DFT results

GeTe [Pnma]; r2SCAN+D4; calculated band gap: 0.42 eV; vs observed: GeTe (R3m): optical gap 0.5 eV
hexagonal Al$_{3}$BaCo$_{2}$Ga$_{6}$ [P6/mmm]; r2SCAN meta-GGA; calculated band gap: 0.00 eV
monoclinic Br$_{4}$TlY [P2/c]; an optimally tuned hybrid with spin-orbit coupling; calculated band gap: 5.43 eV
half-Heusler BiCoHf; r2SCAN meta-GGA; calculated band gap: 1.13 eV
LiInS2 [Pna21], start: r²SCAN; GW (G₀W₀@r2SCAN); calculated band gap: 3.89 eV; vs observed: band gap 3.56 eV (295 K, optical transmittance)
triclinic AsHf$_{2}$LiSe$_{3}$ [P$\bar{1}$]; HSE06 hybrid DFT; calculated band gap: 0.82 eV
antifluorite Be$_{2}$C; HSE06 hybrid DFT; calculated band gap: 1.91 eV
triclinic CuO$_{6}$Si$_{2}$Sr [P$\bar{1}$]; r2SCAN meta-GGA; calculated band gap: 1.99 eV
Y2TcO5 [C2/m]; r2SCAN meta-GGA; calculated band gap: 1.99 eV
tetragonal GeI$_{4}$Pd [I4/mcm]; HSE06 hybrid DFT; calculated band gap: 1.11 eV
MnCoSb [R-3m]; r2SCAN meta-GGA; calculated band gap: 0.00 eV
KYTe2 [R-3m]; HSE06 hybrid DFT; calculated band gap: 2.03 eV
orthorhombic Co$_{2}$Si$_{7}$Th$_{3}$ [Cmmm]; r2SCAN meta-GGA; calculated band gap: 0.00 eV
tetragonal Li$_{2}$MnSe$_{2}$ [P$\bar{4}$2m]; r2SCAN+rVV10; calculated band gap: 2.24 eV
RbFeSe2 [C2/c]; HSE06 hybrid DFT; calculated band gap: 2.14 eV
orthorhombic ITeY [Pmmn]; HSE06 hybrid DFT; calculated band gap: 2.04 eV
orthorhombic RbSe$_{2}$V [Fddd]; DFT (PBEsol); calculated band gap: 0.00 eV
orthorhombic B$_{4}$VY [Pbam]; r2SCAN meta-GGA; calculated band gap: 0.00 eV
BaSrFe2O5 [C2]; r2SCAN+rVV10; calculated band gap: 2.26 eV
rhombohedral InNaSe$_{2}$ [R$\bar{3}$m]; HSE06 hybrid DFT; calculated band gap: 1.83 eV
orpiment (As$_{2}$S$_{3}$) [P2$_{1}$/c]; HSE06 hybrid DFT; calculated band gap: 2.72 eV; vs observed: band gap 2.5 eV (monoclinic)
orthorhombic Ba$_{3}$O$_{8}$Sn$_{2}$Sr [Amm2]; HSE06 hybrid DFT; calculated band gap: 4.41 eV
tetragonal F$_{6}$NaNb [P4$_{2}$nm]; DFT (PBE); calculated band gap: 5.53 eV
orthorhombic Bi$_{2}$K$_{2}$Pd [Cmcm]; DFT (PBE); calculated band gap: 0.00 eV
Ca4Sb3 [I-43d], no spin; r2SCAN+rVV10; calculated band gap: 0.00 eV
cubic Au$_{2}$ZnZr [Fm$\bar{3}$m]; DFT (PBE); calculated band gap: 0.00 eV
monoclinic BiNa$_{3}$O$_{5}$Sn [C2/m]; HSE06 hybrid DFT; calculated band gap: 3.60 eV
monoclinic AgCl$_{6}$CuK$_{2}$ [P2$_{1}$/c]; HSE06 hybrid DFT; calculated band gap: 0.00 eV
ThGeO4 [I41/a]; HSE06 hybrid DFT; calculated band gap: 6.08 eV
RbAuCl2 [Pa-3]; r2SCAN meta-GGA; calculated band gap: 3.97 eV
trigonal AuCs$_{3}$Pr$_{2}$Te$_{4}$ [P$\bar{3}$m1]; DFT (PBE) (remark: 4f levels left out); calculated band gap: 1.41 eV
cubic AgGeSc [F$\bar{4}$3m]; r2SCAN+rVV10; calculated band gap: 0.00 eV